Simulation summary

| Crystal | Space group | Case | Theory | Remark | Volume [Å³ per atom] | experimental value |
|---|---|---|---|---|---|---|
| orthorhombic Ir$_{2}$VTaO$_{8}$ | Immm | - | HSE06 | - | 11 | - |
| cubic perovskite strontium metasilicate | - | - | LDA | - | 10 | SrSiO3 (C2/c): volume 14.92 Å³/atom (293 K, diffraction) |
| cubic HgRbTlTe | F-43m | - | HSE06 | - | 37 | - |
| hexagonal Pd$_{3}$NaB | P6/mmm | - | r2SCAN | - | 15 | - |
| orthorhombic PdNi$_{2}$S$_{4}$ | Cmmm | at a pressure of 12 GPa | HSE06 | - | 14 | - |
| rhombohedral CuNi$_{2}$Co | R-3m | - | HSE06 | - | 11 | - |
| pyrite-type zinc peroxide | - | (001) biaxial strain, ε = +2% | r2SCAN | - | 10 | - |
| orthorhombic PtGeTe | Pmn2$_{1}$ | - | PET-MAD-S 1.6 (machine-learned potential) | - | 22 | - |
| tetragonal InCd$_{2}$AgS$_{4}$ | I-42m | - | r2SCAN | - | 25 | - |
| tetragonal PtCs$_{2}$F$_{4}$Cl$_{2}$ | I4/mmm | -2% [001] uniaxial strain | PBEsol | - | 22 | - |
| orthorhombic HfSi$_{3}$C$_{4}$ | Amm2 | - | GFN1-xTB (tight binding) | - | 12 | - |
| BaSrSe2O8 | R-3 | - | PBEsol | - | 16 | - |
| monoclinic Ga$_{2}$B$_{2}$As$_{3}$Sb | Cm | - | PBEsol | - | 19 | - |
| tetragonal RuV$_{5}$Ge$_{2}$ | P-4m2 | - | BEEF-vdW | - | 13 | - |
| tetragonal Zn$_{4}$SnSe$_{5}$ | I-4m2 | - | r2SCAN | - | 25 | - |
| trigonal TiHf$_{2}$S$_{4}$Se$_{2}$ | P3m1 | - | rVV10 | - | 23 | - |
| Cr4N | Cmmm | - | PBEsol | doubtful: it relaxed to a cell whose proportions differ from the given one's by over 8% | 10 | - |
| rhombohedral ordered Mg$_{0.75}$Zn$_{0.25}$O | R-3m | -1% [0001] uniaxial strain | r2SCAN | - | 9 | - |
| fcc platinum | - | +3% [001] uniaxial strain | PBEsol | - | 15 | unstrained Pt (Fm-3m): volume 15.08 Å³/atom (diffraction) |
| orthorhombic MoV$_{5}$ | Cmmm | - | LDA | - | 13 | - |
| monoclinic In$_{4}$MgCaO$_{8}$ | Pm | - | vdW-DF3-opt2 | doubtful: it relaxed to a cell whose proportions differ from the given one's by over 8% | 14 | - |
| Heusler Ni$_{2}$MgSb | - | - | r2SCAN | - | 14 | volume 13.84 Å³/atom (diffraction) |
| rhombohedral tellurium trioxide (TeO$_{3}$) | R-3c | +1.6% [0001] uniaxial strain | PET-OMat-S (machine-learned potential) | - | 12 | unstrained TeO3 (R-3c): volume 11.35 Å³/atom (diffraction) |
| HgZnSeTe | I212121 | at 8 GPa | PBEsol | - | 25 | - |
| tetragonal Co$_{3}$Ta | I4/mmm | - | r²SCAN+rVV10 | - | 12 | Co3Ta (Pm-3m): volume 12.36 Å³/atom (diffraction) |
| monoclinic Ta$_{2}$VTiC$_{4}$ | P2/m | - | PET-MAD-S 1.6 (machine-learned potential) | - | 10 | - |
| trigonal SnWS$_{2}$Se$_{2}$ | P-3m1 | - | vdW-DF2 | - | 25 | - |
| orthorhombic ordered Cd$_{0.5}$Hg$_{0.25}$Zn$_{0.25}$Se$_{0.75}$S$_{0.25}$ | Pmm2 | (001) biaxial strain, ε = -1.2% | Stillinger-Weber (force field) | - | 25 | - |
| trigonal SnHf$_{2}$SSe$_{5}$ | P3m1 | - | HSE06+D3(BJ) | - | 23 | - |
| trigonal ScY$_{3}$C$_{2}$Se$_{2}$ | P3m1 | - | PET-OMat-S (machine-learned potential) | - | 19 | - |
| rhombohedral ordered Cs$_{0.5}$K$_{0.5}$Br | R-3m | at a pressure of 3 GPa | PBEsol | - | 35 | - |
| rhombohedral InLaS$_{2}$ | R-3m | - | PET-MAD-S 1.6 (machine-learned potential) | - | 34 | - |